Calculated properties

When BaRuP (P4/nmm) is calculated with vdW-DF2, the bulk elastic modulus is 36 GPa.
We ran LDA on neutral antisite Cu on the Pt sublattice (Cu_{Pt}) in monoclinic PtCu2Al intermetallic (C2/m) (36-site supercell, all Δμ = 0 relative to the elemental phases) (remark: doubtful: it includes the strain energy of another functional's geometry) and found that its E_form is 1.23 eV.
When Hf replacing Ni (Hf_{Ni}) in B2 nickel monoaluminide (1-in-16 replacement) is calculated with r2SCAN-L, the DOS within ~0.4 eV of EF is 0.537 states/eV per atom.
When Li2SrAg2P2 (R-3m) is calculated with r2SCAN, the a is 4.363 Å and the c is 23.58 Å.
We ran r2SCAN on a neutral vacant Ti site (Va_{Ti}) in cubic Ti2NbSn intermetallic (Fm-3m) (supercell size: 32 atoms) and found that its DOS within ~0.4 eV of EF is 0.777 states/eV per atom.
When tetragonal Nb6WPt intermetallic (I4/mmm) is calculated with r2SCAN+SOC, the DOS within ~0.4 eV of EF is 0.749 states/eV per atom.
We ran PBEsol+U on the (010) face of double perovskite lanthanum zinc titanate (slab thickness = 11.2 Å) and found that its calculated smallest direct gap is 3.385 eV. As measured, bulk La2ZnTiO6 (P21/c) has a band gap of 3.9 eV (powder, diffuse reflectance).
We ran SevenNet-0 (machine-learned potential) on Ag substituting for Ni in TiNiAl5 (P4/mmm) (1 in 4) and found that its energy of substitution is 1.70 eV.
When the (100) surface of Na2CdSnS4 (I-4) (6.4 Å film) is calculated with PBEsol, the specific surface energy is 0.38 J/m².
We ran HSE06+D3 on a freestanding sheet of monoclinic Sb2S3 (antimony sulfide) (P2_1/c) (2 ML) and found that its valence band maximum below the vacuum level is 6.25 eV.
We ran HSE12 on Sn substituting for Ga in Mg8Ga (I4/mmm) (1 in 8) and found that its DOS within ~0.4 eV of EF is 0.309 states/eV per atom.
When TiMoCN (P63mc) is calculated with r2SCAN, the DOS within ~0.4 eV of EF is 0.399 states/eV per atom, the electron spin polarization in an energy window around EF is -7.56 % and the maximum site-projected spin moment is 0.517 μ_B.
We ran PBEsol+D3(BJ) on tetragonal barium strontium gold oxide (Ba4SrAu2O8) (I4/mmm) (remark: doubtful: it includes the strain energy of another functional's geometry) and found that its E_form is -2.16 eV/atom.
When Fe11Si5 (Pm-3m) is calculated with optB86b-vdW (remark: doubtful: the average over energy may be far from the value at the Fermi level itself, and can even change the other way), the electron spin polarization in an energy window around EF is 40.03 %.
We ran PBEsol on F replacing O (F_{O}) in cubic barium scandium gold oxide (Ba2ScAuO6) (Fm-3m) (1-in-24 replacement) (remark: doubtful) and found that its total spin moment per cell is 0.333 μ_B and its maximum site-projected spin moment is 0.130 μ_B.
We ran r2SCAN on a (110) film of Pd2Au8Ag (about 8 Å thick (on the ordered crystal's own axes)) and found that its DOS within ~0.2 eV of EF is 0.273 states/eV per atom.